Computed values

crystal	space group	system	experiment	theory	remark	highest spin moment of any atom [Bohr magnetons]
RbRuF6	-	(11-20) slab, about 8 Å thick, with Br for the outermost F	-	HISS	-	1.934
Ba3NiO4	R-3c	Ir substituting for Ni, 1 in 4	-	r2SCAN meta-GGA	doubtful: the run may have ended in a false, metastable or unconverged electronic or spin state	1.401
GdCrO3	No. 62	(100) face, 11.0 Å film	-	HISS	not the ground state	6.938
Cs2MgMnCl6	No. 139	substitutional tellurium impurity at the chlorine site, 1 in 18	-	r2SCAN meta-GGA	-	4.592
MnSb4Se7	No. 12	-	-	TM	not the ground state	4.321
Na2RhF6	No. 162	-	-	LMBJ	-	2.004
SnH2F2	No. 4	substitutional gallium impurity at the tin site, 1 in 6	-	rVV10	doubtful: differences from other cells or methods may come from unequal k-meshes, smearings or other settings	0.198
MnAlSi	No. 62	(010) face, 9.1 Å film	-	SCAN+rVV10	doubtful: the run may have ended in a false, metastable or unconverged electronic or spin state	3.472
Sc5Co4Sn	No. 123	(110) face, 8.7 Å film	-	HSE12s	doubtful	1.779
NiAsO4	No. 109	(110) face, 13.2 Å film	-	r2SCAN+rVV10	-	1.001
SrVZnF6	No. 149	-	-	GGA-PBEsol	-	2.353
In2MnZnF6	No. 225	-	-	mBEEF	-	4.638
Rb2MnF5	No. 123	-	ordered moment = 3.3 μB (for Mn, give or take 0.1, by neutron diffraction, on a powder)	BEEF-vdW	-	3.605
β′-MoO3	P21/c	Ir substituting for Mo (site 1 of 2), 1 in 8	-	r2SCAN meta-GGA	doubtful	1.004
YTiSi2O7	No. 5	-	-	PBEsol+U	-	0.921
MnBi2S4	No. 2	-	-	MS0	not the ground state	4.445